Computed values

Within r²SCAN, marcasite-type RuP2 (+2% strain applied along the [100] axis) (remark: without LO-TO splitting) is found to have a top zone-centre optical mode of 499 1/cm.

Measurements on unstrained BaTiO3 (Amm2) find a volume of 12.87 Å³/atom (diffraction). Within PBEsol, BaTiO3 (Amm2) (+2% equibiaxial strain in (001)) is found to have a volume per atom of 13.1 Å^3/atom.

Within SevenNet-l3i5 (machine-learned potential), ScInN2 (R-3m) is found to have a bulk modulus B0 of 174 GPa.

Within PBE, Ti3CoPd2Ge3 (Amm2) is found to have a distance from Ti to its farthest first-shell neighbor of 3.061 Å.

Within PBEsol, Si5GeN8 (Pm) is found to have an enthalpy of formation of -1.08 eV atom⁻¹.

Cr5P4I4 (P3m1) was studied in r²SCAN, where its magnetic moment equals 1.06 μB per atom.

KCoVO4 (Pnma) was studied in PBE+U, where its volume per atom equals 15.3 Å^3/atom.

GaAl2BN4 (P-6m2) (external pressure of 1 GPa) was studied in HSE06+D3(BJ), where its theoretical direct band gap equals 3.074 eV.

Within PBEsol, CdHgTe2 (P3m1) (+1% biaxial strain in the (0001) plane) is found to have a strain energy of 1.421 meV per atom and an average in-plane stress (tensile positive) of 0.721 GPa.

Within optB88-vdW, Ti5S7Se3 (P3m1) is found to have a density of states within about 0.4 eV of the Fermi energy of 0.252 states/eV per atom.

Cu2GaAlS4 (I-4) was studied in MACE-MPA-0+D3(BJ) (machine-learned potential), where its enthalpy of formation equals -0.77 eV atom⁻¹.

Within PET-OMAD-S (machine-learned potential), RuNb2N3 (P-62m) is found to have a wavenumber of the lowest-lying optical phonon at the Brillouin zone centre (negative if imaginary) of -235.3 1/cm.